Computed values

compound, space group, case, experimental value, theory, result
monoclinic NbCa2N3, #15, -, -, hybrid DFT (HSE06), lattice parameter a 10.33 Å; lattice constant b 6.718 Å; cell parameter along the c axis 5.929 Å; crystal density 3.895 g/cc; mean nearest-neighbour distance 2.091 Å; lattice angle β of the conventional cell 116.9 °
tetragonal Cu2PdCoN, #123, -1.5% biaxial strain in the (001) plane, -, DFT (r2SCAN), lattice parameter a 3.854 Å; cell parameter along the c axis 3.759 Å; crystal density 9.115 g/cc; mean nearest-neighbour distance 2.061 Å; shortest N–neighbor distance in the first coordination shell 1.879 Å; largest N–ligand distance in the first coordination shell 1.927 Å
Sr2AuSb, Fm-3m, -, -, DFT (r2SCAN), lattice parameter a 7.882 Å; crystal density 6.699 g/cc; mean nearest-neighbour distance 3.413 Å
cubic perovskite FeBaO3, -, -, "a = 3.97 Å (cubic perovskite, powder); FeBaO3 (perovskite type): density = 6.303 g/cm³ (X-ray cell volume)", DFT (r2SCAN), lattice parameter a 3.939 Å; crystal density 6.552 g/cc; mean nearest-neighbour distance 2.133 Å; average bond length from Ba to its 12 closest atoms 2.785 Å
Ba2AuP, Fm-3m, -, -, DFT (r2SCAN), lattice parameter a 7.877 Å; crystal density 6.831 g/cc; mean nearest-neighbour distance 3.411 Å; d_min(Au–any atom) 3.411 Å
BeNaAgSiSe4, I-4, -, -, DFT (r2SCAN), lattice parameter a 6.150 Å; cell parameter along the c axis 9.705 Å; crystal density 4.377 g/cc; mean nearest-neighbour distance 2.371 Å; shortest Ag–neighbor distance in the first coordination shell 2.741 Å; largest Ag–ligand distance in the first coordination shell 2.741 Å
orthorhombic tungsten monoboride, -, +2.4% uniaxial strain along [010], "WB (oC8, Cmcm): a = 3.19 Å (on the paper's own axes); unstrained WB (β, Cmcm): density = 16 g/cm³", DFT (r2SCAN), lattice parameter a 3.139 Å; lattice constant b 8.661 Å; cell parameter along the c axis 3.068 Å; crystal density 15.50 g/cc; mean nearest-neighbour distance 2.083 Å; shortest B–neighbor distance in the first coordination shell 1.852 Å
monoclinic tungsten pentafluoride (WF5), #15, +1.2% biaxial strain in the (001) plane, -, r2SCAN+rVV10, lattice parameter a 9.464 Å; lattice constant b 4.984 Å; cell parameter along the c axis 7.552 Å; crystal density 5.734 g/cc; mean nearest-neighbour distance 1.879 Å; shortest W–neighbor distance in the first coordination shell 1.858 Å
monoclinic SnLiCsBr4Cl2, #5, -3% biaxial strain in the (001) plane, -, hybrid DFT (HSE06), lattice parameter a 6.616 Å; lattice constant b 11.64 Å; cell parameter along the c axis 8.255 Å; crystal density 3.394 g/cc; mean nearest-neighbour distance 2.637 Å; shortest Br–neighbor distance in the first coordination shell 2.603 Å
wurtzite gallium(III) phosphide, #186, -, "GaP (F-43m): density = 4.13 g/cm³ (theoretical density); GaP (P63mc): a = 3.842, c = 6.335 Å (nanostructure, synchrotron X-ray diffraction)", DFT (r2SCAN), lattice parameter a 3.842 Å; cell parameter along the c axis 6.337 Å; crystal density 4.128 g/cc; mean nearest-neighbour distance 2.358 Å; average bond length from P to its 4 closest atoms 2.361 Å
rhombohedral Ge2MnSe4, #166, at 1 GPa, -, r2SCAN+rVV10, lattice parameter a 3.693 Å; cell parameter along the c axis 38.06 Å; crystal density 5.719 g/cc; mean nearest-neighbour distance 2.549 Å; shortest Ge–neighbor distance in the first coordination shell 2.540 Å; largest Ge–ligand distance in the first coordination shell 2.540 Å
trigonal RhKS2, #164, -, -, hybrid DFT (HSE06), lattice parameter a 3.641 Å; cell parameter along the c axis 6.993 Å; crystal density 4.263 g/cc; mean nearest-neighbour distance 2.586 Å
tetragonal PtMn2W, #123, -, -, DFT (PBEsol), lattice parameter a 3.798 Å; cell parameter along the c axis 3.584 Å; crystal density 15.70 g/cc; mean nearest-neighbour distance 2.611 Å; shortest Mn–neighbor distance in the first coordination shell 2.611 Å; largest Mn–ligand distance in the first coordination shell 2.686 Å
tetragonal Sn2Ag2Sr, #139, -, "a = 4.67, c = 11.73 Å (single crystal, single-crystal X-ray diffraction)", DFT (r2SCAN), lattice parameter a 4.712 Å; cell parameter along the c axis 11.56 Å; crystal density 6.994 g/cc; mean nearest-neighbour distance 2.950 Å
monoclinic PtTeBr2, #11, -, -, r2SCAN+rVV10, lattice parameter a 7.657 Å; lattice constant b 3.787 Å; cell parameter along the c axis 8.493 Å; crystal density 6.998 g/cc; mean nearest-neighbour distance 2.591 Å; lattice angle β of the conventional cell 111.6 °
alpha-AgGaO2, R-3m, -, "a = 2.991, c = 18.555 Å (3-layer polytype, powder XRD)", DFT (PBEsol), lattice parameter a 2.985 Å; cell parameter along the c axis 18.52 Å; crystal density 7.306 g/cc; mean nearest-neighbour distance 2.017 Å; average bond length from Ag to its 2 closest atoms 2.081 Å